Calculated properties

| formula | symmetry | system | functional | remark | result | experiment |
|---|---|---|---|---|---|---|
| Zn8Ti7SiN16 | P1 | - | r2SCANh | - | formation energy -1.08 eV per atom | - |
| L12 Pd$_{3}$Fe(111) surface | #221 | sites: 1 | RPA, on RPBE's structures | - | adsorption energy of H in the RPA -0.59 eV; adsorption energy of S in the RPA -1.45 eV; adsorption energy of H less that of S in the RPA 0.86 eV | - |
| FeCoNi3 | Cmcm | - | DFT-r2SCAN | - | theoretical band gap 0.00 eV | - |
| wurtzite GaN | #186 | start: r²SCAN | G0W0 from r2SCAN | - | least direct gap by G0W0 from r2SCAN 3.51 eV; excess of the least direct gap over the band gap by G0W0 from r2SCAN 0.00 eV | band gap 3.44 eV (wurtzite, 300 K) |
| V$_{2}$O$_{5}$ | #62 | - | r2SCAN+D4 | - | bulk modulus 48 GPa | V2O5 (Pmmn): bulk modulus 50 GPa |
| Ga$_{2}$GeTe | #115 | - | DFT-HSE06 | - | theoretical band gap 0.95 eV | - |
| Sn$_{2}$Mn(211) surface | #140 | - | DFT-r2SCAN | - | work function 4.21 eV | - |
| 10H-SiC | P3m1 | (10-10) surface | r2SCAN+rVV10 | may be polar | surface energy 3.69 J/m² | SiC (phase not stated): mean surface energy 2.8 J/m² (ceramic) |
| Ag$_{4}$In$_{3}$AsSe$_{8}$O$_{32}$ | #12 | - | r2SCANh | - | formation energy -0.81 eV per atom | - |
| MoNa$_{3}$Cl$_{6}$ | #163 | - | r2SCAN+U+rVV10 | - | density 2.57 g/cm³; energy above competing phases -2 meV/atom | - |
| Ni$_{3}$GeTe$_{2}$ | #194 | - | r2SCAN+rVV10 | - | net magnetic moment 0.00 μB per atom | - |
| Ni$_{2}$As | #36 | - | DFT-r2SCAN | with most of the surface rearranged | elongation of the equilibrium shape 1.13; flatness of the equilibrium shape 1.26; share of the equilibrium shape on its main form of face 21 %; mean surface energy of the equilibrium shape 1.246 J/m²; formation energy of a 5 nm particle -0.118 eV per atom; sphericity of the equilibrium shape 0.93 | - |
| Ca$_{16}$GeMo$_{15}$O$_{48}$ | #2 | - | r2SCAN+U | - | formation energy -2.63 eV per atom | - |
| Co$_{8}$Mn | #139 | - | r2SCAN, from the Fermi surface | - | mean plasma frequency 6.26 eV | - |
| Cd$_{2}$TeS | #160 | - | r2SCAN+rVV10 | - | net magnetic moment 0.00 μB per atom | - |
| Bi$_{2}$Au$_{2}$Ba | #11 | - | r2SCAN+rVV10 | - | density 11.09 g/cm³; energy above competing phases -16 meV/atom; cohesive energy 3.53 eV/atom; states at Fermi level 0.35 per eV per atom | - |
| Hg$_{3}$Sb$_{2}$As$_{4}$(11$\bar{1}$) surface | #15 | - | r2SCAN+rVV10 | - | surface energy 0.48 J/m² | - |
| Au$_{4}$Ag$_{3}$ | #71 | - | r2SCAN+rVV10 | 53% if the elements aren't told apart | share of the equilibrium shape on its main form of face 27 % | - |
| Ba2LaTaO6 | C2/m | - | DFT-HSE06 | - | theoretical band gap 5.12 eV | - |
| WVZr(211) surface | #74 | - | DFT-r2SCAN | - | surface energy 2.56 J/m² | - |
| PdNb$_{8}$Ti$_{7}$C$_{16}$ | #2 | - | DFT-r2SCAN | - | net magnetic moment 0.00 μB per atom | - |
| Sn$_{7}$PbBe$_{8}$As$_{12}$P$_{4}$(001) surface | #1 | - | DFT-r2SCAN | perhaps lowered by a distortion | surface energy 0.87 J/m² | - |
| ZrMgN$_{2}$(001) surface | #141 | atoms: as cut | r2SCAN+rVV10 | - | semilocal ionisation energy 4.30 eV; semilocal electron affinity 3.33 eV | - |
| Ru$_{2}$Ba$_{3}$O$_{7}$ | #139 | - | DFT-r2SCAN | - | bulk modulus 135 GPa | - |
| SiN$_{2}$ | #205 | S$_{N}$ defect | r2SCAN, against HSE06's band edges | - | defect's donor level, below the conduction-band bottom 2.37 eV; defect's acceptor level, above the valence-band top 4.43 eV; defect's deepest level, from the nearer band edge 2.37 eV | - |
| AgHoBaTe$_{3}$(130) surface | #63 | - | DFT-r2SCAN | - | surface energy 0.38 J/m² | - |
| Sc$_{3}$As$_{2}$ | #62 | - | DFT-r2SCAN | - | volume 20.6 Å³ per atom | volume 20.49 Å³/atom (diffraction) |
| Cd2SnGeP4 | I-4 | - | DFT-HSE06 | - | theoretical band gap 1.41 eV | - |
| V$_{2}$ZnBa$_{2}$O$_{8}$ | #14 | - | r2SCAN+U | - | density 4.78 g/cm³; energy above competing phases -6 meV/atom | - |
| ZnMg$_{3}$Se$_{4}$ | #215 | - | derived from a search for surface states (r2SCAN+rVV10) | - | share of the crystal's semilocal gap that the face keeps 98 % | - |
| SnLa$_{2}$O | #63 | - | r2SCAN+rVV10 | - | volume 27.3 Å³ per atom | - |
| SnMgCs$_{2}$Te$_{4}$ | #121 | - | r2SCAN+rVV10 | - | volume 38.7 Å³ per atom | - |